According to PBEsol+D3(BJ), BaCdSbF [P4/nmm] has a volume of 23.9 Å³ per atom. Measurements on it find a volume of 25.53 Å³/atom (200 K, diffraction). According to MS-PBEl, BaSrAu3Pb4As [Pmm2] has a volume of 28.4 Å³ per atom. According to DFT (PBEsol), Cu2CdSiS4 [Ama2] has a volume of 19.3 Å³ per atom. Experiment gives Cu2CdSiS4 (Pmn21) a volume of 19.24 Å³/atom (diffraction). At the DFT (r2SCAN) level, Sr2PtCu [P6_3/mmc] (biaxial ε∥ = -1.5%, (0001) plane) shows a volume of 31.5 Å³ per atom.